Crystal, Space group, Case, measured, Functional, Remark, Result
CdSnWO6, P42nm, "neutral O vacancy (4-fold site), 36-atom cell", -, DFT (r2SCAN), -, calculated largest eigenvalue gap in the neighborhood of the Fermi level 1.809 eV; calculated energy of the lowest unoccupied state relative to the highest occupied state 1.809 eV
Sn4Sr8PO15, "Cmm2, #35", -, -, hybrid DFT (HSE06), -, calculated largest eigenvalue gap in the neighborhood of the Fermi level 1.112 eV; calculated energy of the lowest unoccupied state relative to the highest occupied state 0.691 eV; largest local spin magnetic moment μ_spin 0.368 Bohr magnetons
SnZrS4, -, "bismuth on the tin site in a sheet, 1 in 6", -, hybrid DFT (HSE06), doubtful: the cell isn't fully relaxed, calculated largest eigenvalue gap in the neighborhood of the Fermi level 1.115 eV; calculated energy of the lowest unoccupied state relative to the highest occupied state 0.000 eV
Cd2YbSb2, "P-3m1, #164", "neutral helium interstitial, 30-atom cell", -, r2SCANh, 4f levels left out, calculated largest eigenvalue gap in the neighborhood of the Fermi level 0.927 eV; calculated energy of the lowest unoccupied state relative to the highest occupied state 0.927 eV
CuBS2, I-42d, -, "band gap 3.61 eV (powder, UV-Vis diffuse reflectance)", sX-LDA, -, calculated largest eigenvalue gap in the neighborhood of the Fermi level 2.721 eV; calculated energy of the lowest unoccupied state relative to the highest occupied state 2.721 eV
Zn5CdO6, "Pm, #6", "manganese on the zinc site (site 4 of 5), 1 in 10", -, M08-HX, doubtful, calculated largest eigenvalue gap in the neighborhood of the Fermi level 4.077 eV; calculated energy of the lowest unoccupied state relative to the highest occupied state 4.077 eV
ordered Mg0.625Zn0.375O, "Pm, #6", -, -, hybrid DFT (HSE06), -, calculated largest eigenvalue gap in the neighborhood of the Fermi level 4.472 eV; calculated energy of the lowest unoccupied state relative to the highest occupied state 4.472 eV
Ru2SrO6, "P-31m, #162", "iron on the ruthenium site, 1 in 6", "undoped Ru2SrO6 (P-31m): band gap 0.4 eV (single crystal, 10 K, Ru L3 RIXS)", r2SCAN50, -, calculated largest eigenvalue gap in the neighborhood of the Fermi level 4.237 eV; calculated energy of the lowest unoccupied state relative to the highest occupied state 4.237 eV; total spin magnetic moment of the cell 0.000 Bohr magnetons; largest local spin magnetic moment μ_spin 3.629 Bohr magnetons